crystal & space group & case & method & remark & result & expt. \\
\hline
rhombohedral tricalcium silicate(101̄4) surface & R3m & - & r2SCAN & perhaps lowered by a distortion & surface formation energy 1.63 J/m² & - \\
rhombohedral NaC₆ & R3m & - & r2SCAN & - & mass density 2.12 g/cc; signed distance to the hull of all other phases (positive above) 42 meV per atom; cohesive energy of the solid 6.64 eV/atom; total density of states (TDOS) at EF 0.25 per eV per atom & - \\
hexagonal Sc₂WB₆ & P6/mmm & - & Boltzmann transport at a constant relaxation time (r²SCAN's bands fitted to HSE06's, with spin-orbit coupling) & - & p-type Fermi surface complexity factor Nv*K* at 10²⁰ cm⁻³ and 600 K 5.2 & - \\
Na2AgPO4 & Pmn21 & - & a calculation of effective masses (r²SCAN on HSE06's structure, without spin-orbit coupling) & - & magnitude of the exchange splitting of the conduction band edge 0.00 eV; vertical energy gap from the conduction band edge to the next band up 2.04 eV; smallest energy separation to the next band among states near the valence band maximum 0.00 eV; smallest principal effective mass of holes 2.10 m_e; largest principal effective mass of holes 9.47 m_e; depth of the highest opposite-spin valence state below the valence band maximum 0.00 eV & - \\
tetragonal ZnNi₂O₄ & I4₁/amd & temperature: 300 & Boltzmann equation in the hybrid HSE06 & - & mean relative phonon linewidth at 300 K (BTE, HSE06) 1.03 %; HSE06 BTE fraction of phonon thermal conductivity arising from intermode tunneling at 300 K 1.88 % & - \\
HfNb4O8 & P63/mmc & - & HSE06 & - & low-frequency dielectric constant 14.5 & - \\
In2SnTa2O6 & R-3 & - & r²SCAN+rVV10, for the best-conducting or the mean polarisation & - & photon energy at which the imaginary part of the interband dielectric function reaches 1 (highest-conductivity polarization or polarization average) 0.44 eV & - \\
HgI2 & Cmce & - & HSE06+D3 & - & volume per atom 38.6 Å³/atom & HgI2 (P42/nmc): volume = 39.67 Å³/atom (200 K, diffraction) \\
orthorhombic Ti₅VGe₁₂ & F222 & spin-orbit: if heavy & phonons alone in r²SCAN, at 300 K & - & ρph(300 K) 17.86 micro-ohm cm; conduction-electron mean free path at 300 K calculated with r2SCAN plus any correction for spin-orbit interaction 11.7 nm & - \\
CaNd3Sc4Te8 & P63mc & - & r2SCAN & - & ΔEf -1.51 eV/atom & - \\
Dy4VMn3B16 & Pm & double counting: fixed, bands: r2scan, kelvin: 600 & r²SCAN+DMFT at 600 K with a fixed double counting, paramagnetic, with an assumed rate for phonons & with mostly assumed scattering & DMFT resistivity at 600 K 276 micro-ohm cm & - \\
Ag2HgTiS4 & Pmn21 & - & r²SCAN+rVV10 & - & net magnetization 0.00 μB/atom & - \\
Ni2Cu8Al & I4/mmm & spin-orbit: if heavy & phonons alone in r²SCAN, at 300 K & - & ρph(300 K) 2.75 micro-ohm cm; conduction-electron mean free path at 300 K calculated with r2SCAN plus any correction for spin-orbit interaction 32.1 nm & - \\
rhombohedral Li₂₂Cu₇Ge₇Te₄ & R3m & - & r²SCAN+rVV10 & - & reflectance difference between polarizations at 633 nm 24 points; CIELAB a* − b* 45 & - \\
Ta3Cr8Al & P3m1 & - & r2SCAN & - & ΔEf 0.07 eV/atom & - \\
rhombohedral LaNdAl₂O₆ & R32 & - & r2SCAN & 4f moments left out & net magnetization 0.00 μB/atom & - \\
hexagonal Zr₄AsP₃ & P6̄m2 & spin-orbit: if heavy & r2SCAN & - & r2SCAN square-wire resistivity ρ (w = 8 nm, T = 300 K, any SOC correction included) 46.5 micro-ohm cm & - \\
tetragonal Li₂ZnSnTe₄(211) surface & I4̄ & - & r²SCAN+rVV10 & - & surface formation energy 0.48 J/m² & - \\
AgIn3Te5 & R3 & - & r²SCAN+rVV10 & - & calculated bandgap 1.28 eV & Ag0.5In1.5Te2.5 (alloy): band gap = 0.9 eV (298 K, indirect) \\
tetragonal Mg₂SiSe₄ & I4̄ & - & DD-r²SCANH with spin-orbit coupling & - & calculated bandgap 3.92 eV & - \\
AgAlSi2AsP3 & P1 & (023) surface & r2SCAN & may be polar & surface formation energy 0.82 J/m² & - \\
AgPbBiSe3 & Imm2 & - & r²SCAN+rVV10 & - & ΔEf -0.41 eV/atom & - \\
trigonal LiSrAsO₄ & P31c & - & r2SCAN & - & mass density 4.08 g/cc; signed distance to the hull of all other phases (positive above) 16 meV per atom; cohesive energy of the solid 4.85 eV/atom & - \\
tetragonal Hg₂SbI & I4̄2d & - & r²SCAN+rVV10 & - & net magnetization 0.00 μB/atom & - \\
monoclinic Al₂GeO₅ & C2/c & - & a learned potential, harmonic, on a structure that the potential relaxed and DFT didn't & - & frequency of the softest zone-centre optic mode with a machine-learning interatomic potential (negative when imaginary) 201 cm^-1; highest Γ-point phonon frequency without LO-TO splitting (machine-learning potential) 862 cm^-1; minimum phonon frequency over cell-doubling q-points with a machine-learned interatomic potential (negative values denote imaginary frequencies) 120 cm^-1; largest imaginary phonon frequency from a machine-learning potential (given as negative, 0 if none) 0 cm^-1; highest phonon wavenumber calculated with a machine-learning force field 990 cm^-1; average phonon frequency from a machine-learning interatomic potential 491 cm^-1 & - \\
tetragonal RuZn₅ & I4/m & - & PBEsol & - & mass density 8.23 g/cc; signed distance to the hull of all other phases (positive above) 14 meV per atom; total density of states (TDOS) at EF 0.45 per eV per atom & - \\
triclinic Hf₃TiO₈(1̄11) surface & P1̄ & - & r2SCAN & - & surface formation energy 1.35 J/m² & - \\
beta-MnTe₂O₅ & - & - & r²SCAN+U, with HSE06's ε∞ & - & maximum zone-center phonon frequency with LO-TO splitting 785 cm^-1; birefringence in the static limit 1.84 & - \\
trigonal CeMo₂O₈ (cerium(IV) molybdate) & P3̄m1 & - & HSE06, with r²SCAN's spin-orbit correction & - & calculated photodiode band gap 3.48 eV & - \\
hexagonal Y₃InN₂ & P6₃/mmc & - & r2SCAN & - & phonon-limited resistivity at 300 K along the most conductive direction (r2SCAN, with any spin-orbit correction) 23.99 micro-ohm cm & - \\
Hf2CoCuSn2 & I-42d & - & HSE06 & - & calculated bandgap 0.43 eV & - \\
tetragonal BaTiSi₂O₇ & P4/mbm & - & r2SCAN & - & ΔEf -3.20 eV/atom & - \\